First-principles data

Task: estimate the r2SCAN result for tetragonal HfVAs (space group I4/mmm, no. 139).
Answer: energy of formation -0.87 eV/atom

Q: What does HSE06 give for brownmillerite-type Ca2Al2O5?
A: The net moment is 0.00 μB/atom.

When AgGaS2 (I-42d) is measured, the band gap is 2.65 eV.
Q: What does HSE06 give for chalcopyrite AgGaS2 (space group I-42d)?
A: The computed band gap is 2.23 eV.

Task: estimate the PBEsol result for tetragonal La2Cu2In (space group P4/mbm, no. 127).
Answer: net moment 0.00 μB/atom